## AlB<sub>2</sub>N<sub>3</sub> [No. 193]
DFT (LDA) results
remark: without LO-TO splitting
highest-frequency Γ mode without LO–TO splitting: 1244 cm^-1

## SnSi<sub>4</sub>C<sub>5</sub> [No. 44], (001) plane strained biaxially by -1%
MACE-MPA-0 (machine-learned potential) results
V/N: 11.4 Å^3/atom

## CuAl2-type AgIn<sub>2</sub>
DFT (LDA) results
N(E) within ~0.2 eV of E<sub>F</sub>: 0.398 states/eV per atom

## MgGe<sub>2</sub>ZnO<sub>4</sub> [No. 156]
DFT (PBEsol) results
ρ: 4.459 g/cm^3
average nearest-neighbor distance: 2.011 angstrom
a: 3.237 angstrom
lattice constant c: 12.27 angstrom
average Ge-site bond length (4 nearest neighbors): 2.237 angstrom

## PbCdS<sub>2</sub> [No. 156], at 4.5 GPa
PBE0 results
calculated E<sub>gap</sub>: 2.16 eV

## CrVO<sub>4</sub>-III
hybrid DFT (HSE06) results
remark: not the ground state
calculated E<sub>gap</sub>: 3.16 eV
experiment: band gap 2.62 eV (orthorhombic CrVO4-type (phase III), powder, 300 K, optical absorption)

## TiSnS<sub>4</sub> [No. 74], (001)-plane biaxial strain: -4.5%, cell clamped out of plane
DFT (PBEsol) results
E(ε) − E(0): 30.55 meV/atom
average in-plane stress (σ<sub>xx</sub> + σ<sub>yy</sub>)/2 (tensile > 0): -5.634 GPa

## laffittite (AgHgAsS<sub>3</sub>), (010)-plane biaxial strain: +1.6%, cell clamped out of plane
SevenNet-0 (machine-learned potential) results
E(ε) − E(0): 1.756 meV/atom
average in-plane stress (σ<sub>xx</sub> + σ<sub>yy</sub>)/2 (tensile > 0): 0.708 GPa

## Sc<sub>2</sub>YInN<sub>4</sub> [No. 25]
PET-OMat-S+D3(BJ) (machine-learned potential) results
Voigt–Reuss–Hill shear modulus: 119.1 GPa
Young's modulus E in the Hill approximation: 293.5 GPa
VRH Poisson's ratio: 0.232
v<sub>L</sub> (polycrystal): 7.640 km/s
aggregate shear-wave velocity V<sub>S</sub>: 4.513 km/s
Θ<sub>D</sub> (elastic): 642.9 K

## Si<sub>5</sub>GeN<sub>8</sub> [No. 6], (001)-plane biaxial strain: +3%, cell clamped out of plane
DFT (PBE) results
harmonic mean of the directional hole effective masses: 1.093 m_0
average in-plane stress (σ<sub>xx</sub> + σ<sub>yy</sub>)/2 (tensile > 0): 14.17 GPa

## In<sub>2</sub>YAlN<sub>4</sub> [No. 156]
PET-MAD-S 1.6 (machine-learned potential) results
lowest zone-center optical phonon frequency (negative if imaginary): 60.25 cm^-1

## SrSnF<sub>2</sub>I<sub>2</sub>, nanosheet
hybrid DFT (HSE06) results
remark: doubtful
E<sub>vac</sub> − E<sub>CBM</sub>: 3.47 eV